Computed values

Q: What does r²SCAN give for CsNaLiH3 in Cmcm?
A: The calculated band gap is 3.44 eV.

Task: estimate the HSE06 result for monoclinic K₈Co₃O₈ in #12.
Answer: calculated band gap 3.09 eV

Task: estimate the r²SCAN result for Ce2EuS2F4 in I4/mmm.
Answer: calculated band gap 0.00 eV

Q: What does HSE06 give for Li8HfO6 in R-3?
A: The calculated band gap is 7.14 eV.

Task: estimate the r2SCAN+rVV10 result for monoclinic InGaS₃ in #12.
Answer: calculated band gap 1.67 eV
Experimentally, InGaS3 (P61) has a band gap of 2.73 eV (imaging spectroscopic ellipsometry).

Task: estimate the r2SCAN+rVV10 result for Ba3TaP3O in Pnma.
Answer: calculated band gap 1.37 eV

Q: What does HSE06 give for γ-glycine (C₂H₅O₂N)?
A: The calculated band gap is 6.88 eV.
Experimentally, it has an optical gap of 4.86 eV (UV-vis transmission).

Task: estimate the r²SCAN result for monoclinic Fr₂Zn₃F₈ in #12.
Answer: calculated band gap 4.57 eV

Task: estimate the HSE06 result for monoclinic MgTeO₄ in #14.
Answer: calculated band gap 3.30 eV

Task: estimate the HSE06 result for monoclinic Li₄AlSbO₆ in #5.
Answer: calculated band gap 6.01 eV

Task: estimate the HSE06 result for triclinic Rb₂Al₂V₂O₉ in #2.
Answer: calculated band gap 5.15 eV

Q: What does r²SCAN give for hexagonal YRh₃Zn₂ in #191?
A: The calculated band gap is 0.00 eV.

Q: What does HSE06 give for SrPbI4 in P2/m?
A: The calculated band gap is 3.57 eV.

Task: estimate the HSE06 result for monoclinic Ag₃ReBr₆Cl₂ in #12.
Answer: calculated band gap 0.00 eV

Task: estimate the HSE06 result for Ca2HgSn in Fm-3m.
Answer: calculated band gap 0.25 eV

Q: What does HSE06 give for BaGa(BO3)F2 in P63/m?
A: The calculated band gap is 7.22 eV.

Q: What does HSE06 give for monoclinic BiInS₂ in #11?
A: The calculated band gap is 0.83 eV.

Q: What does HSE06 give for BaLaCuSeS2 in Cmcm?
A: The calculated band gap is 2.16 eV.

Q: What does HSE06 give for rhombohedral Nb₃Mo(PO₄)₆ in #146?
A: The calculated band gap is 1.70 eV.

Task: estimate the HSE06 result for orthorhombic BaSrLaNbO₆ in #16.
Answer: calculated band gap 4.65 eV

Task: estimate the r²SCAN result for orthorhombic LaAgAl in #44.
Answer: calculated band gap 0.00 eV

Task: estimate the HSE06 result for LiMnH4P4O14 in P-1.
Answer: calculated band gap 3.98 eV

Task: estimate the r²SCAN result for monoclinic La₂IrAgGa in #11.
Answer: calculated band gap 0.00 eV

Q: What does HSE06 give for monoclinic Li₅CuS₃ in #15?
A: The calculated band gap is 3.46 eV.